We ran PW91 on SnSi₂O₆ in No. 21 (remark: doubtful) and found that its hole mass (harmonic mean over directions) is 1.721 m_e. When InScAsCl in No. 160 (cell parameters taken from InGaAsCl) is calculated with r2SCAN meta-GGA (remark: doubtful), the hole mass (harmonic mean over directions) is 2.374 m_e. We ran DFT (PBE) on double perovskite Sr₂MgWO₆ in No. 87 (remark: doubtful) and found that its hole mass (harmonic mean over directions) is 1.896 m_e. We ran r2SCAN meta-GGA on a 2D sheet of ZnPbCl₆ (remark: doubtful) and found that its hole mass (harmonic mean over directions) is 2.868 m_e. We ran DFT (PBEsol) on AlB₃N₃P in No. 8 ((001) biaxial strain, ε_∥ = +3%, ε_⊥ = 0) (remark: doubtful) and found that its hole mass (harmonic mean over directions) is 0.415 m_e. When MnN₂O₆ in No. 205 (uniaxial [111] strain of -2%) is calculated with DFT (PBEsol), the hole mass (harmonic mean over directions) is 3.590 m_e, the largest spin moment on one atom is 4.488 μB, the energy relative to the unstrained cell is 0.836 meV/atom and the uniaxial stress, positive in tension is -0.823 GPa. We ran DFT (PBEsol) on BaCaPt₃O₈ in No. 160 and found that its hole mass (harmonic mean over directions) is 2.569 m_e. When Mg₂CdZnSe₄ in No. 99 is calculated with mBJ, the hole mass (harmonic mean over directions) is 0.506 m_e. We ran DFT (PBEsol) on cubic CsPbBr₃ in No. 221 and found that its hole mass (harmonic mean over directions) is 0.113 m_e. As measured, CsPbBr3 (Pnma) has a hole mass of 0.26 m_e (angle-resolved photoelectron spectroscopy). We ran DFT (PBE) on Si₂P₂O in No. 36 and found that its hole mass (harmonic mean over directions) is 0.844 m_e. We ran revPBE on thortveitite-type In2Ge2O7 in C2/m and found that its hole mass (harmonic mean over directions) is 1.323 m_e. We ran DFT-LDA on NaRb₃H₄ in No. 47 and found that its hole mass (harmonic mean over directions) is 0.656 m_e. When In3BN4 in P3m1 is calculated with LAK, the hole mass (harmonic mean over directions) is 0.205 m_e. We ran PW91 on In2AlN3 in Cmc21 and found that its hole mass (harmonic mean over directions) is 0.340 m_e. We ran DFT (PBE) on Li₂TaNbO₆ in No. 146 and found that its hole mass (harmonic mean over directions) is 1.838 m_e. When GaAlP₂ in No. 156 is calculated with DFT (PBEsol), the hole mass (harmonic mean over directions) is 0.337 m_e.